First-principles data

crystal  space group  system  functional  result  measured
Mg<sub>2</sub>SSe  R-3m  -  r²SCAN  unit-cell parameter a 3.768 angstrom; lattice constant c 18.47 angstrom; volumetric mass density 3.502 g/cm³; average distance from each atom to its closest neighbor 2.648 angstrom; shortest bond length from Se to its first coordination sphere 2.699 angstrom; d<sub>max</sub> from Se to its first coordination shell 2.699 angstrom  -
RbNiSbF6  P3  -  HSE  unit-cell parameter a 5.701 angstrom; lattice constant c 5.747 angstrom; volumetric mass density 3.900 g/cm³; average distance from each atom to its closest neighbor 2.101 angstrom  -
Cd2SeTe  I-42d  at 0.5 GPa  HSE  unit-cell parameter a 6.331 angstrom; lattice constant c 12.64 angstrom; volumetric mass density 5.654 g/cm³; average distance from each atom to its closest neighbor 2.703 angstrom; shortest bond length from Te to its first coordination sphere 2.821 angstrom; d<sub>max</sub> from Te to its first coordination shell 2.821 angstrom  -
SrBi<sub>2</sub>ZrO<sub>6</sub>  R3  at 6 GPa  r²SCAN  unit-cell parameter a 5.967 angstrom; lattice constant c 14.36 angstrom; volumetric mass density 7.795 g/cm³; average distance from each atom to its closest neighbor 2.168 angstrom; shortest bond length from O to its first coordination sphere 2.046 angstrom; d<sub>max</sub> from O to its first coordination shell 2.377 angstrom  -
Cs<sub>2</sub>TlVSe<sub>4</sub>  I-42m  [110] axis strained uniaxially by -1.5%  HSE  unit-cell parameter a 8.661 angstrom; lattice constant c 7.830 angstrom; volumetric mass density 4.735 g/cm³; average distance from each atom to its closest neighbor 2.704 angstrom; shortest bond length from Se to its first coordination sphere 2.269 angstrom; d<sub>max</sub> from Se to its first coordination shell 2.276 angstrom  -
Ba<sub>2</sub>Cu<sub>2</sub>CoO<sub>2</sub>S<sub>2</sub>  I4/mmm  at 3 GPa  GGA-PBEsol  unit-cell parameter a 3.827 angstrom; lattice constant c 19.46 angstrom; volumetric mass density 6.486 g/cm³; average distance from each atom to its closest neighbor 2.279 angstrom; shortest bond length from O to its first coordination sphere 1.914 angstrom; d<sub>max</sub> from O to its first coordination shell 1.914 angstrom  Ba2Cu2CoO2S2 (I4/mmm) at ambient pressure: a = 4.064, c = 18.887 Å (298 K, time-of-flight neutron powder diffraction)
Be<sub>2</sub>SnSiAs<sub>4</sub>  I-4  -  HSE  unit-cell parameter a 5.464 angstrom; lattice constant c 10.96 angstrom; volumetric mass density 4.715 g/cm³; average distance from each atom to its closest neighbor 2.313 angstrom; shortest bond length from Si to its first coordination sphere 2.380 angstrom; d<sub>max</sub> from Si to its first coordination shell 2.380 angstrom  -
hexagonal GaTe  -  [1-100] axis strained uniaxially by +1.2%  r2SCAN+D3(BJ)  unit-cell parameter a 4.102 angstrom; lattice constant c 16.96 angstrom; volumetric mass density 5.340 g/cm³; average distance from each atom to its closest neighbor 2.546 angstrom; shortest bond length from Te to its first coordination sphere 2.666 angstrom; d<sub>max</sub> from Te to its first coordination shell 2.675 angstrom  unstrained GaTe (GaS type, P63/mmc): a = 4.06, c = 16.96 Å; unstrained GaTe (monoclinic, C2/m): density 5.44 g/cm³
Sr<sub>2</sub>TeBr<sub>2</sub>  R-3m  [0001] axis strained uniaxially by +1.5%  HSE06+D3  unit-cell parameter a 4.638 angstrom; lattice constant c 30.66 angstrom; volumetric mass density 4.034 g/cm³; average distance from each atom to its closest neighbor 3.121 angstrom; shortest bond length from Te to its first coordination sphere 3.327 angstrom; d<sub>max</sub> from Te to its first coordination shell 3.327 angstrom  -
KS  Immm  -  HSE  unit-cell parameter a 4.833 angstrom; b 6.535 angstrom; lattice constant c 8.407 angstrom; volumetric mass density 1.780 g/cm³; average distance from each atom to its closest neighbor 2.663 angstrom  KS (Na2O2 type, P-62m): density 1.89 g/cm³ (sample heated to 320 C under N2)
M-fergusonite LuNbO<sub>4</sub>  -  -  r²SCAN  unit-cell parameter a 7.012 angstrom; b 10.83 angstrom; lattice constant c 5.053 angstrom; volumetric mass density 7.746 g/cm³; average distance from each atom to its closest neighbor 1.945 angstrom; interaxial angle β in the conventional cell 132.2 deg  a = 6.981, b = 10.827, c = 5.041 Å (single crystal, single-crystal X-ray diffraction, on the paper's own axes)
CsVOBrCl<sub>3</sub>  P1  -  r²SCAN  unit-cell parameter a 5.423 angstrom; b 6.295 angstrom; lattice constant c 7.042 angstrom; volumetric mass density 3.148 g/cm³; average distance from each atom to its closest neighbor 2.271 angstrom  -
Pt<sub>2</sub>B  Pnnm  -  r²SCAN  unit-cell parameter a 4.251 angstrom; b 5.627 angstrom; lattice constant c 3.283 angstrom; volumetric mass density 16.96 g/cm³; average distance from each atom to its closest neighbor 2.156 angstrom; average nearest-neighbor distance around Pt (CN = 3) 2.162 angstrom  -
LaAlSe<sub>2</sub>  Pm  -  HSE  unit-cell parameter a 4.252 angstrom; b 4.159 angstrom; lattice constant c 5.914 angstrom; volumetric mass density 5.458 g/cm³; average distance from each atom to its closest neighbor 2.636 angstrom; average distance from Se to the nearest atom 2.512 angstrom  -
CaTlSbBr2Cl4  C2  -  r²SCAN  unit-cell parameter a 7.209 angstrom; b 12.27 angstrom; lattice constant c 6.950 angstrom; volumetric mass density 3.611 g/cm³; average distance from each atom to its closest neighbor 2.769 angstrom; interaxial angle β in the conventional cell 92.05 deg  -
LiAg<sub>3</sub>I<sub>4</sub>  I-42m  (001) plane strained biaxially by +1%  r²SCAN  unit-cell parameter a 6.601 angstrom; lattice constant c 12.84 angstrom; volumetric mass density 4.974 g/cm³; average distance from each atom to its closest neighbor 2.804 angstrom; shortest bond length from I to its first coordination sphere 2.776 angstrom; d<sub>max</sub> from I to its first coordination shell 2.854 angstrom  -
Mg<sub>2</sub>Zn<sub>4</sub>Se<sub>4</sub>STe  P1  -  r²SCAN  unit-cell parameter a 6.670 angstrom; b 7.089 angstrom; lattice constant c 7.104 angstrom; volumetric mass density 4.478 g/cm³; average distance from each atom to its closest neighbor 2.445 angstrom  -
BaSrCa<sub>2</sub>Sb<sub>2</sub>O  I4mm  -  HSE  unit-cell parameter a 4.837 angstrom; lattice constant c 17.48 angstrom; volumetric mass density 4.585 g/cm³; average distance from each atom to its closest neighbor 2.808 angstrom  -
Cs2SrMnI2Br4  I4/mmm  -  HSE  unit-cell parameter a 8.045 angstrom; lattice constant c 12.38 angstrom; volumetric mass density 4.068 g/cm³; average distance from each atom to its closest neighbor 3.038 angstrom  -
CdCN<sub>2</sub>  R-3m  -  GGA-PBEsol  unit-cell parameter a 3.535 angstrom; lattice constant c 14.53 angstrom; volumetric mass density 4.827 g/cm³; average distance from each atom to its closest neighbor 1.517 angstrom; shortest bond length from N to its first coordination sphere 1.235 angstrom; d<sub>max</sub> from N to its first coordination shell 1.235 angstrom  a = 3.532, c = 14.555 Å (diffraction)
K<sub>2</sub>Mg<sub>2</sub>Si<sub>2</sub>O<sub>7</sub>  P-31m  -  r²SCAN  unit-cell parameter a 5.077 angstrom; lattice constant c 6.586 angstrom; volumetric mass density 3.332 g/cm³; average distance from each atom to its closest neighbor 1.881 angstrom  -
Ta4AuSiC2  P-6m2  -  r²SCAN  unit-cell parameter a 3.202 angstrom; lattice constant c 12.86 angstrom; volumetric mass density 14.15 g/cm³; average distance from each atom to its closest neighbor 2.327 angstrom  -
AcCuF<sub>6</sub>  C2/m  at 5 GPa  HSE  unit-cell parameter a 6.093 angstrom; b 7.049 angstrom; lattice constant c 4.657 angstrom; volumetric mass density 6.890 g/cm³; average distance from each atom to its closest neighbor 1.953 angstrom; shortest bond length from Ac to its first coordination sphere 2.614 angstrom  -
Be3HgTe4  P-43m  -  r²SCAN  unit-cell parameter a 5.895 angstrom; volumetric mass density 5.982 g/cm³; average distance from each atom to its closest neighbor 2.526 angstrom; average nearest-neighbor distance around Be (CN = 4) 2.494 angstrom  -